Computed values

Task: estimate the r2SCAN+rVV10 result for orthorhombic C$_{5}$H$_{8}$N$_{2}$O$_{2}$ (Pnma).
Answer: volume 8.6 Å³/atom
Experimentally, it has a volume of 9.17 Å³/atom (150 K, diffraction).

Q: What does r2SCAN+U give for K3MnRe2O9 (P-3m1)?
A: The magnetisation is 0.25 T and the spin polarisation at Fermi level is -97 %.

Task: estimate the r2SCAN+rVV10 result for orthorhombic AgOsCl$_{2}$F$_{6}$ (Cmmm).
Answer: nearest neighbours (Os–F) 1.88 Å, nearest neighbours (Cl–Cl) 2.00 Å and nearest neighbours (Ag–F) 2.30 Å

Task: estimate the r²SCAN result for YMg3Cu (I4mm).
Answer: wavelength (dip in reflectance) 550 nm and reflectance (dip in reflectance) 57 %

Task: estimate the r2SCAN+U result for Cr2ReO6 (P42/mnm).
Answer: magnetisation 0.88 T

Q: What does r²SCAN give for V2CuAu (P4mm)?
A: The net moment is 0.00 μB/atom.

Task: estimate the r²SCAN result for rhombohedral Hf$_{2}$V$_{3}$Rh (R$\bar{3}$m).
Answer: plasma frequency 2.93 eV, rms Fermi velocity 3.58 ×10⁵ m/s, resistivity times mean free path 21.7 ×10⁻¹⁶ Ω m², lowest plasma frequency 2.77 eV, highest plasma frequency 3.22 eV and resistivity times mean free path along best axis 17.6 ×10⁻¹⁶ Ω m²

Q: What does r²SCAN give for rhombohedral CsBe$_{2}$PuF$_{8}$ (R32)?
A: The energy above hull is 75 meV/atom, the cohesive energy is 5.16 eV/atom, the density is 4.55 g/cm³ and the formation energy with spin-orbit coupling is -3.602 eV/atom.

Task: estimate the r2SCAN+rVV10 result for triclinic C$_{18}$H$_{10}$CrO$_{5}$ (P$\bar{1}$).
Answer: hole mass (at 14° from [1−1−1]) 35 m_e

Task: estimate the r²SCAN result for orthorhombic Pd$_{6}$Ag$_{5}$S (Immm).
Answer: energy of formation -0.10 eV/atom

Task: estimate the GW (G₀W₀@r2SCAN) result for cubic ordered Mg$_{0.25}$Cd$_{0.75}$Te (P$\bar{4}$3m).
Answer: calculated least direct gap 2.32 eV, quasiparticle weight at valence top 0.78, quasiparticle weight at conduction bottom 0.80, calculated band gap with spin-orbit coupling 2.07 eV and calculated least direct gap with spin-orbit coupling 2.07 eV

Q: What does r²SCAN give for ScHfPd3 (C2/m)?
A: The interband ε2 (0.5 eV) is 48, the interband ε2 (0.75 eV) is 35, the interband ε2 (1 eV) is 27, the interband ε2 (1.25 eV) is 24, the interband ε2 (1.5 eV) is 18 and the interband ε2 (2 eV) is 13.

Task: estimate the HSE result for orthorhombic ScCrO$_{3}$ (Pnma).
Answer: calculated least direct gap 4.35 eV

Q: What does r²SCAN give for tetragonal HfTa$_{4}$Mo$_{5}$ (P4/mmm)?
A: The permittivity at 633 nm (ε1) is -3.0 and the permittivity at 633 nm (ε2) is 15.

Task: estimate the r²SCAN result for Ba2Rh3AgSn4 (P-4m2).
Answer: interband ε2 (0.5 eV) 82, interband ε2 (0.75 eV) 45, interband ε2 (1 eV) 31, interband ε2 (1.25 eV) 21, interband ε2 (1.5 eV) 15 and interband ε2 (2 eV) 10

Q: What does HSE give for TiRb2I2Cl4 (I4/mmm)?
A: The calculated band gap is 2.41 eV.

Task: estimate the r2SCAN shifted to the HSE06 gap result for Na4Au2SbAs (Amm2).
Answer: calculated onset above band gap 0.28 eV, onset of direct absorption at 10 per μm 1.20 eV, direct absorption at 589 nm 22 per μm and efficiency of an ideal solar cell 0.5 μm thick by direct absorption 21.7 %

Q: What does r²SCAN give for orthorhombic Ti$_{7}$As$_{2}$S$_{2}$ (Imm2)?
A: The absorption of a small sphere in water (400 to 700 nm) is 15 μm²/μm³ and the absorption of a small sphere in water (700 to 1350 nm) is 4.6 μm²/μm³.

Task: estimate the r²SCAN result for SrPd3In3 (P63/m).
Answer: mean Bader charge (Sr) 1.41 e, mean Bader charge (Pd) -0.82 e and mean Bader charge (In) 0.35 e

Q: What does r²SCAN give for monoclinic NaHfO(AsO$_{4}$) (C2/c)?
A: The nearest neighbours (As–O) is 1.69 Å, the nearest neighbours (Hf–O) is 1.99 Å and the nearest neighbours (Na–O) is 2.24 Å.

Task: estimate the r²SCAN result for monoclinic CoSn$_{2}$ (C2/m).
Answer: nearest neighbours (Co–Co) 2.46 Å and nearest neighbours (Co–Sn) 2.65 Å

Q: What does r²SCAN give for Cs3RbMo2O8 (P-3m1, no. 164)?
A: The electrons per atom (filled shells, Cs 5p) is 5.9, the band centre from the valence band top (filled shells, Cs 5p) is -5.94 eV, the electrons per atom (filled shells, Rb 4p) is 6.0, the band centre from the valence band top (filled shells, Rb 4p) is -8.09 eV, the electrons per atom (filled shells, Mo 4d) is 3.5 and the band centre from the valence band top (filled shells, Mo 4d) is -2.83 eV.

Task: estimate the r2SCAN+U result for Na2YMoF8 (P2/m).
Answer: net moment 0.00 μB/atom

Q: What does r2SCAN+rVV10 give for monoclinic Tl$_{2}$TmYSe$_{4}$ (P2/m)?
A: The energy of formation is -1.60 eV/atom.